Simulation summary

Q: What does DFT-HSE06 give for palmierite-type Ba3P2O8?
A: The theoretical widest band gap in the vicinity of the Fermi level is 6.992 eV and the theoretical energy separation between the highest filled and lowest empty states is 6.992 eV.

Q: What does DFT (LDA) give for Cu substituting for Cd (site 4 of 4) in Cd6SeTe5 (R3) (1 in 12)?
A: The theoretical widest band gap in the vicinity of the Fermi level is 0.332 eV and the theoretical energy separation between the highest filled and lowest empty states is 0.000 eV.

Task: estimate the DFT-PBEsol result for Li3Ba2NbN4 (C2/c).
Answer: theoretical widest band gap in the vicinity of the Fermi level 2.462 eV and theoretical energy separation between the highest filled and lowest empty states 2.462 eV

Task: estimate the DFT-HSE06 result for Sc substituting for Hf (ScHf) (site 2 of 2) in monoclinic Sr3CaHf4O12 (Pm) (1 in 8).
Answer: theoretical widest band gap in the vicinity of the Fermi level 5.493 eV, theoretical energy separation between the highest filled and lowest empty states 0.310 eV, M_tot per cell 1 μB and maximum local spin moment 0.317 μB

Q: What does PBEsol+U give for tetragonal EuMg2H6 (P4/mmm)?
A: The theoretical widest band gap in the vicinity of the Fermi level is 0.701 eV and the theoretical energy separation between the highest filled and lowest empty states is 0.701 eV.

Task: estimate the DSH result for As substituting for O (AsO) (site 1 of 7) in monoclinic lithium chromium pyrophosphate (P21) (1 in 28) (remark: doubtful).
Answer: theoretical widest band gap in the vicinity of the Fermi level 4.040 eV, theoretical energy separation between the highest filled and lowest empty states 4.040 eV, M_tot per cell 11 μB and maximum local spin moment 3.133 μB

Q: What does HSE12s give for Cl substituting for As (ClAs) in chalcopyrite magnesium germanium arsenide (1 in 16)?
A: The theoretical widest band gap in the vicinity of the Fermi level is 0.543 eV, the theoretical energy separation between the highest filled and lowest empty states is 0.543 eV, the M_tot per cell is 1.998 μB and the maximum local spin moment is 0.272 μB.

Q: What does BEEF-vdW give for Sn substituting for P (SnP) in hexagonal RbAlPH (P63mc) (1 in 18) (remark: doubtful)?
A: The theoretical widest band gap in the vicinity of the Fermi level is 1.095 eV.

Q: What does HSE12 give for Ca3C3Cl2 (Cmcm) (remark: doubtful)?
A: The theoretical widest band gap in the vicinity of the Fermi level is 2.287 eV.

Task: estimate the r²SCAN+rVV10 result for neutral interstitial Cu (Cu(i)) in monoclinic SnGe7Se7Te (Pm) (32-atom cell).
Answer: theoretical widest band gap in the vicinity of the Fermi level 0.731 eV and theoretical energy separation between the highest filled and lowest empty states 0.000 eV

Task: estimate the PBEsol0+SOC result for trigonal Al6P2AsSb3 (P3m1).
Answer: theoretical widest band gap in the vicinity of the Fermi level 1.269 eV and theoretical energy separation between the highest filled and lowest empty states 1.269 eV

Q: What does DFT-HSE06 give for a neutral Mg vacancy (site 1 of 2) in Mg2ZrSnO6 (R3) (40-atom cell)?
A: The theoretical widest band gap in the vicinity of the Fermi level is 4.522 eV, the theoretical energy separation between the highest filled and lowest empty states is 0.183 eV, the M_tot per cell is 2 μB and the maximum local spin moment is 0.295 μB.

Task: estimate the SCAN0 result for a neutral Hg interstitial (Hg(i)) in trigonal HgZnSe2 (P3m1) (48-atom cell).
Answer: theoretical widest band gap in the vicinity of the Fermi level 1.331 eV and theoretical energy separation between the highest filled and lowest empty states 1.331 eV

Task: estimate the DFT (LDA) result for Br substituting for I (BrI) (5-fold site) in tetragonal potassium hexaiodoplatinate (P4/mnc) (1 in 24).
Answer: theoretical widest band gap in the vicinity of the Fermi level 0.758 eV and theoretical energy separation between the highest filled and lowest empty states 0.758 eV
In experiments on undoped K2PtI6 (P4/mnc), the optical gap is 1.36 eV (powder).

Task: estimate the r²SCAN0 result for Zn substituting for Cd (ZnCd) (next to 4 S) in orthorhombic Cd3S2Se (Pmn21) (1 in 12).
Answer: theoretical widest band gap in the vicinity of the Fermi level 2.688 eV and theoretical energy separation between the highest filled and lowest empty states 2.688 eV

Q: What does DFT-r2SCAN give for orthorhombic Cs2MgPb (Cmcm)?
A: The theoretical widest band gap in the vicinity of the Fermi level is 0.355 eV and the theoretical energy separation between the highest filled and lowest empty states is 0.355 eV.

Task: estimate the mBJ result for rhombohedral BaGe7P12 (R-3).
Answer: theoretical widest band gap in the vicinity of the Fermi level 1.575 eV and theoretical energy separation between the highest filled and lowest empty states 1.575 eV
Measurements on it find a band gap of 1.6 eV (powder, diffuse reflectance).

Task: estimate the B3LYP result for Sn substituting for Ga (SnGa) in monoclinic AuGaS2 (Cc) (1 in 8).
Answer: theoretical widest band gap in the vicinity of the Fermi level 1.123 eV, theoretical energy separation between the highest filled and lowest empty states 1.123 eV, M_tot per cell 1 μB and maximum local spin moment 0.176 μB

Q: What does evGW@r²SCAN give for a neutral S vacancy defect (VS) (site 3 of 7) in triclinic MgZn7S7Te (P1) (32-atom cell)?
A: The theoretical widest band gap in the vicinity of the Fermi level is 2.373 eV and the theoretical energy separation between the highest filled and lowest empty states is 2.373 eV.

Task: estimate the BEEF-vdW result for a neutral F vacancy (next to 2 Ni) in a sheet of NiBi2F8 (33-atom cell).
Answer: theoretical widest band gap in the vicinity of the Fermi level 0.591 eV and theoretical energy separation between the highest filled and lowest empty states 0.162 eV

Q: What does DD-PBE0 give for trigonal Y2SSeH2 (P-3m1)?
A: The theoretical widest band gap in the vicinity of the Fermi level is 2.759 eV and the theoretical energy separation between the highest filled and lowest empty states is 2.759 eV.

Task: estimate the sX-LDA result for monoclinic PdSnS4 (C2/m).
Answer: theoretical widest band gap in the vicinity of the Fermi level 0.682 eV and theoretical energy separation between the highest filled and lowest empty states 0.682 eV

Task: estimate the DFT-HSE06 result for Cd substituting for Tl in TlHgAsS3 (Cmce) (12.5% Cd).
Answer: theoretical widest band gap in the vicinity of the Fermi level 1.080 eV and theoretical energy separation between the highest filled and lowest empty states 0.000 eV

Task: estimate the LDA+U result for Al substituting for Si in CuSiO3 (Pmma) (25% Al) (remark: not the ground state).
Answer: theoretical widest band gap in the vicinity of the Fermi level 1.482 eV and theoretical energy separation between the highest filled and lowest empty states 0.000 eV
In experiments on undoped CuSiO3 (dehydrated dioptase, R-3), the band gap is 3.52 eV (powder, 300 K, UV-VIS reflectance).